Computed values

## Ta2Co2GaSb (space group I-42d), (102) surface, no spin
r2SCAN+rVV10 results
surface formation energy: 2.74 J/m2

## cubic antiperovskite Ni3GaN(100) surface
DFT-r2SCAN results
adsorption energy of intact CO2 (r²SCAN): -0.23 eV

## tetragonal Ba2La14Al4O5Te2 (space group I4/mmm)
r2SCAN+rVV10 results
G: 33 GPa
elastic modulus (E): 85 GPa

## monoclinic Na5Ca7Co4N12 (space group Pm)
DFT-HSE06 results
calculated E_gap: 1.53 eV

## RbClO4 (space group P63mc)
DFT-HSE06 results
calculated smallest direct gap: 7.77 eV

## monoclinic Li2Cu2SiTe3Se (space group Cm)
DFT-r2SCAN results
atomic volume: 23.3 Å³ per atom

## monoclinic BeV2O6 (space group C2)
DFT-r2SCAN results
density ρ: 2.74 g/cm^3
formation energy ΔE_cp relative to the most competing phases: -2 meV per atom
cohesive energy: 5.95 eV per atom

## Th5InAs4 (space group Cmcm)
DFT-r2SCAN results
density ρ: 9.39 g/cm^3
formation energy ΔE_cp relative to the most competing phases: 32 meV per atom
cohesive energy: 5.69 eV per atom
density of states at the Fermi level: 0.66 per eV per atom

## orthorhombic MoGeSi (space group Cmcm)
DFT-r2SCAN results
density ρ: 7.67 g/cm^3
formation energy ΔE_cp relative to the most competing phases: 58 meV per atom
cohesive energy: 4.98 eV per atom
density of states at the Fermi level: 0.07 per eV per atom

## tetragonal UMn2Si2 (space group I4/mmm)
DFT-r2SCAN results
formation energy per atom: -0.47 eV per atom

## rhombohedral Ti5CN3 (space group R3)
DFT-r2SCAN results
bulk modulus B_0: 233 GPa

## VNi (space group Pmm2)
DFT-r2SCAN results
atomic volume: 11.9 Å³ per atom

## tetragonal RaLa9Ge2S8 (space group P4/nmm)
DFT-r2SCAN results
density ρ: 5.62 g/cm^3
formation energy ΔE_cp relative to the most competing phases: 39 meV per atom
cohesive energy: 5.54 eV per atom
density of states at the Fermi level: 0.40 per eV per atom

## behierite (TaBO4)
G0W0 from r2SCAN (with r2SCAN's spin-orbit coupling added) results
minimum vertical band gap from one-shot GW with spin-orbit coupling: 5.67 eV
calculated energy of the minimum direct gap above E_g in G₀W₀ with SO coupling: 0.04 eV

## NiZn3 (space group Cm), (100) surface, no spin
DFT-r2SCAN results
surface formation energy: 1.42 J/m2

## tetragonal TbBiCu2O2S2 (space group P4mm)
the study of doping limits (r2SCAN, against HSE06's band edges) results
E_F − E_V at the p-type doping limit: -0.18 eV
n-type doping limit (E_CBM − E_F): 0.80 eV

## orthorhombic Fe5Rh4Al(001) surface (space group Amm2), slab: large
DFT-r2SCAN results
r²SCAN adsorption energy of O: -0.45 eV

## trigonal Sc4Ti2C4NBr (space group P-3m1)
DFT-r2SCAN results
area fraction of the dominant facet family in the Wulff shape: 72 %
elongation of the equilibrium morphology: 1
Wulff shape sphericity Ψ: 0.57
nanoparticle formation energy (size 5 nm): -1.025 eV per atom

## tetragonal Th2CAs (space group I-42d)
r2SCAN+rVV10 results
bulk modulus B_0: 109 GPa

## Rb2Cu3AlS4 (space group Ibam)
the study of doping limits (r2SCAN+rVV10, against HSE06's band edges) results
E_F − E_V at the p-type doping limit: -0.11 eV
n-type doping limit (E_CBM − E_F): 1.73 eV

## cubic Sr32RhSn15 (space group Im-3m)
DFT-r2SCAN results
atomic volume: 42.1 Å³ per atom

## ferroelectric LiTaO3
DFT-HSE06 results
atomic volume: 10.5 Å³ per atom
lab value: volume 10.57 Å³/atom (293 K, diffraction)

## monoclinic In2AlAs3 (space group Cc)
r2SCAN+rVV10 results
atomic volume: 26.1 Å³ per atom

## orthorhombic Ga8Al7Ge2SiAs14 (space group Fmm2)
DFT-r2SCAN results
bulk modulus B_0: 73 GPa

## orthorhombic Mg2CdAs2 (space group Ibca)
DFT-r2SCAN results
magnetic moment: 0.00 μ_B/atom

## triclinic Lu8Si4O19(O2) (space group P1)
DFT-r2SCAN results
bulk modulus B_0: 120 GPa

## tetragonal LuBiO4 (space group P4/nbm)
r2SCAN+rVV10 results
atomic volume: 12.5 Å³ per atom

## orthorhombic Cs3RbPtTe (space group Pmn2_1)
DFT-HSE06 results
calculated smallest direct gap: 2.67 eV

## tetragonal NaMg2AlTe4 (space group P-42m)
r2SCAN+rVV10 results
calculated E_gap: 2.07 eV

## 2H-GaSb
the study of doping limits (r2SCAN+rVV10, against HSE06's band edges) results
E_F − E_V at the p-type doping limit: -0.99 eV
n-type doping limit (E_CBM − E_F): -0.16 eV

## monoclinic Hf9Ta7N24(111) surface (space group C2)
DFT-r2SCAN results
surface formation energy: 1.43 J/m2

## triclinic Cs4Ni2Te5S (space group P1), gap: HSE06, wavelength: 589, thickness: 500
r2SCAN with spin-orbit coupling, by independent particles and with the shift to HSE06's gap results
remark: rough
absorption coefficient at 589 nm with SOC: 8.65 per μm